1. NaGdSSe [R3m], +3% biaxial strain in the (0001) plane: PBEsol volume 24.8 Å³ per atom
2. AsPTa2 [Imm2, no. 44]: PBEsol lowest optical phonon at the zone centre (negative if imaginary) 131.0 cm⁻¹
3. AuBr6Na2Y [Fm-3m, no. 225]: PBE formation energy -1.28 eV per atom
4. CdCo6P4 [P-6m2, no. 187]: PBE volume 11.6 Å³ per atom
5. Ti2WMoSi4 [Pm]: PBE lattice constant a 4.862 Å, lattice constant b 4.039 Å, lattice constant c 5.957 Å, density 6.928 g/cm³, mean distance to the nearest neighbour 2.530 Å, β of the conventional cell 91.40 °
6. MgCdS2 [P3m1]: LDA calculated smallest direct gap 1.871 eV
7. Ni3Pt [Pm-3m, no. 221], constrained to the Ni3Fe lattice: AM05 (remark: doubtful) magnetic moment 0.38 μB per atom; vs measured: unstrained Ni3Pt (Cu3Au type (L1_2), ordered, Pm-3m): saturation moment per atom 0.38 μB (annealed, ordered; extrapolated to 0 K)
8. SnTe [P63/mmc, no. 194]: rev-vdW-DF2 volume 32.8 Å³ per atom; vs measured: SnTe (Fm-3m): volume 31.55 Å³/atom (diffraction)